VS (vanadium monosulfide) [P1] by r2SCAN+rVV10 => bulk modulus K 86 GPa
Mn16CoNi3Bi8 [P422] by r2SCAN => bulk modulus K 61 GPa
Ba7Bi2V6O25 [P1] by r2SCAN => bulk modulus K 67 GPa
La3Nd2Ge3 [P63/mcm] by r2SCAN => bulk modulus K 55 GPa
orthorhombic cesium lead chloride [Pnma] by r2SCAN+rVV10 => bulk modulus K 24 GPa [observed: bulk modulus 19 GPa (orthorhombic perovskite, 300 K, high-pressure synchrotron powder XRD)]
Na2H3IO6 [R3] by r2SCAN+rVV10 => bulk modulus K 49 GPa
CsNi3FeO8 [R-3m] by r2SCAN+U => bulk modulus K 58 GPa
KNbO2 [P63/mmc] by r2SCAN => bulk modulus K 149 GPa
TiSn7O16 [Immm] by r2SCAN => bulk modulus K 210 GPa
ordered Hf0.25Zr0.75FeGe0.5Si0.5 [Pmm2] by r2SCAN => bulk modulus K 146 GPa
MgAl10O16 [R3m] by r2SCAN => bulk modulus K 208 GPa
Zr5Te4 [I4/m] by r2SCAN+rVV10 => bulk modulus K 76 GPa
NaBiS2 (sodium bismuth sulfide) [P2/c] by r2SCAN+rVV10 => bulk modulus K 51 GPa
GdScAl2O6 [Pmc21] by r2SCAN => bulk modulus K 217 GPa
CoSiN2 [I-42d] by r2SCAN+rVV10 => bulk modulus K 219 GPa
LaBi2Cu3O3Se3 [Pmmn] by r2SCAN => bulk modulus K 83 GPa
Rh2Si3Te3 [R-3] by r2SCAN+rVV10 => bulk modulus K 109 GPa
Y2BeO4 [Pnma] by r2SCAN => bulk modulus K 118 GPa
RhSn4 [I41/acd] by r2SCAN => bulk modulus K 74 GPa
Ba2PdHfO6 [Fm-3m] by r2SCAN+rVV10 => bulk modulus K 174 GPa
TiSi2AsPS2 [Pnma] by r2SCAN => bulk modulus K 30 GPa
NaSc7Ta4WC9F6 [Cm] by r2SCAN => bulk modulus K 90 GPa
Ac3AsSe3 [R3c] by r2SCAN => bulk modulus K 61 GPa
ThTcCoSi2 [Cccm] by r2SCAN => bulk modulus K 155 GPa